According to PBE, rutile germanium oxide (space group P42/mnm) (ε_biax = -1% in the (001) plane) (remark: without LO-TO splitting) has a highest optical phonon frequency at Γ of 803 cm-1. When unstrained GeO2 (rutile-type, P42/mnm) is measured, the highest zone-centre phonon is 873 cm⁻¹ (300 K, micro-Raman spectroscopy).
At the PET-OMAD-S (machine-learned potential) level, RhPt (space group R-3m) (remark: without LO-TO splitting) shows a highest optical phonon frequency at Γ of 225 cm-1.